Simulation summary

With PBEsol, we obtain for rhombohedral MgCaSe₂ (#160) a birefringence (extraordinary less ordinary index) of -0.031.
Calculations on scheelite-type LuVO₄ (#88) (+4.5% shear deformation between [100] and [001]) with PBEsol yield an energy relative to the unstrained cell of 4.139 meV/atom and a shear stress of 2.618 GPa.
With PET-OMat-S+D3(BJ) (machine-learned potential), we obtain for wurtzite BP ([11-20] axis strained uniaxially by +1%) a volume of 11.5 Å³ per atom. As measured, unstrained BP (F-43m) has a volume of 11.68 Å³/atom (diffraction).
Calculations on cubic Mg₃AuN (#221) with r²SCAN+SOC yield an energy of formation of -0.67 eV per atom.
With rVV10, we obtain for monoclinic W₂Sn₂Te₅Se₃ (#6) a density of 7.019 g/cm³, a mean distance to the nearest neighbour of 2.712 Å, a lattice constant a of 6.328 Å, a lattice constant b of 3.686 Å, a lattice constant c of 15.04 Å and a β of the conventional cell of 93.16 °.
Calculations on Na4ZnP2 (R-3m) with PBEsol yield a mean electron mass of 0.20 electron masses.
Calculations on trigonal WMoS₃Se (#156) (pressurized to 1 GPa) with rev-vdW-DF2 yield a volume of 18.2 Å³ per atom.
With r2SCAN, we obtain for CsYSe2 (P-3m1) a calculated band gap of 2.36 eV.
Calculations on L12 Fe₃Ge ([111] axis strained uniaxially by -1%) with r²SCAN+SOC yield a density of states within about 0.2 eV of the Fermi level of 0.385 states/eV per atom, a largest spin moment on one atom of 2.702 μB and a largest orbital moment on one atom, in size of 0.051 μB. In the lab, unstrained Fe3Ge (Pm-3m) shows an ordered moment of 2.2 μB (for Fe, by magnetisation measurements).
Calculations on triclinic Zn₅S₃TeSe (#1) with Stillinger-Weber (force field) yield a bulk modulus of 82 GPa.
With r2SCAN, we obtain for TiNb2C2 (Immm) a density of states within about 0.2 eV of the Fermi level of 0.447 states/eV per atom.
Calculations on rhombohedral MgHgO₂ (#166) with HSE06 yield a calculated smallest direct gap of 3.757 eV, a hole mass (harmonic mean over directions) of 1.300 m_e, a shear modulus (Hill average) of 30.66 GPa, a Young's modulus (Hill average) of 83.65 GPa, an elastic constant C11 of 147.3 GPa and an elastic constant C12 of 46.56 GPa.
With WC+SOC, we obtain for tetragonal TiPd₂ (#139) ([100] axis strained uniaxially by +1%) a density of states within about 0.2 eV of the Fermi level of 0.680 states/eV per atom and a mean Fermi velocity of 3.205 10⁵ m/s.
With HSE06, we obtain for rhombohedral SrAlGaB₂O₇ (#146) ((0001) plane strained biaxially by +1.5%) a strain normal to the (0001) plane of -1.268 %.
Calculations on orthorhombic Ga₄NP₃ (#25) with HSEsol yield a lowest optical phonon at the zone centre (negative if imaginary) of 95.85 cm⁻¹.
With r2SCAN, we obtain for monoclinic BaSr₅SSe₃Te₂ (#8) ([100] axis strained uniaxially by -2.4%) a calculated band gap of 2.21 eV.
Calculations on rhombohedral Se (#148) with r²SCAN+D3(BJ) (remark: doubtful) yield a lattice thermal conductivity across the c axis at 300 K of 1.189 W/(m K) and a lattice thermal conductivity along the c axis at 300 K of 0.456 W/(m K). In experiments on Se (A8, P3121), the thermal conductivity is 4.52 W/(m K) (along c). In experiments on Se (gray (trigonal), P3121), the thermal conductivity is 1.31 W/(m K) (in the basal plane, 298 K).
With AM05, we obtain for rhombohedral Zn₂STe (#160) a volume of 23.5 Å³ per atom.
Calculations on cubic BaSi₂ ((001) plane strained biaxially by +1.2%) with HSE06 yield a volume of 25.6 Å³ per atom. Experiment gives unstrained BaSi2 (P-3m1) a volume of 25.20 Å³/atom (diffraction).
With r²SCAN+D3(BJ)-ATM, we obtain for rhombohedral KZn₂BS₃Cl₂ (#155) a lowest optical phonon at the zone centre (negative if imaginary) of -25.46 cm⁻¹, a mean electronic relative permittivity of 3.767, a long-wavelength refractive index (mean over directions) of 1.941 and a birefringence (extraordinary less ordinary index) of -0.230.
Calculations on In7N3Sb4 (R3) with rSCAN yield a density of states within about 0.4 eV of the Fermi level of 0.209 states/eV per atom.
With HSE06, we obtain for In2S3 (C2/m) (+1% biaxial strain in the (001) plane) a calculated band gap of 1.79 eV. In the lab, unstrained In2S3 (beta, tetragonal, I41/amd) shows a band gap of 2.0 eV (single crystal, optical absorption).
Calculations on monoclinic BaGeAs₂O₈ (#12) with SevenNet-l3i5+D3(BJ) (machine-learned potential) yield a volume of 14.2 Å³ per atom.
Calculations on tetragonal CaAgCuSi₂ (#119) (pressurized to 4.5 GPa) with r2SCAN yield a change in volume of -4.377 %.